r2SCAN gives Pd4Cu5 (Immm) a mean atomic volume of 13.1 Å^3/atom.
r2SCAN gives Y16Hf15ZrO56 (R-3m) a mean atomic volume of 13.0 Å^3/atom.
r2SCAN gives Li2SrSe2 (P-3m1) a mean atomic volume of 23.2 Å^3/atom.
r2SCAN predicts that ramsdellite titanium(IV) oxide (Pnma) (non-spin-polarized) has a mean atomic volume of 11.3 Å^3/atom. In experiments on TiO2 (Pnma), the volume is 11.43 Å³/atom (diffraction).
HSE06+D3 predicts that PTe16Se7O56 (Cm) has a mean atomic volume of 14.8 Å^3/atom.
HSE06+D3 predicts that Sb2S3 (R-3m) has a mean atomic volume of 23.0 Å^3/atom. In the lab, Sb2S3 (Pnma) shows a volume of 24.41 Å³/atom (diffraction).
r2SCAN predicts that Ti3Bi2 (R-3m) has a mean atomic volume of 21.6 Å^3/atom.
r2SCAN gives stannite Cu2ZnGeS4 (I-42m) a mean atomic volume of 18.5 Å^3/atom.
r2SCAN gives Ti2Ta3Mo4 (I4/mmm) a mean atomic volume of 16.4 Å^3/atom.
r²SCAN+rVV10 gives Cu2MnSnTe4 (I-42m) a mean atomic volume of 28.9 Å^3/atom.
r2SCAN predicts that Ga8O5(BO4)(BO3)3 (Cm) has a mean atomic volume of 11.3 Å^3/atom.
r2SCAN gives LaAuZnP2 (P3m1) a mean atomic volume of 20.8 Å^3/atom.
r²SCAN+rVV10 predicts that LiIn2S3Br (R-3m) has a mean atomic volume of 22.7 Å^3/atom.
r2SCAN predicts that Nb3S2 (I4/mmm) has a mean atomic volume of 18.1 Å^3/atom.
r²SCANh predicts that LiBa16Cu15O24 (Cm) (non-spin-polarized) has a mean atomic volume of 21.0 Å^3/atom.
r2SCAN predicts that Ti8Mo2Ir (C2/m) has a mean atomic volume of 16.1 Å^3/atom.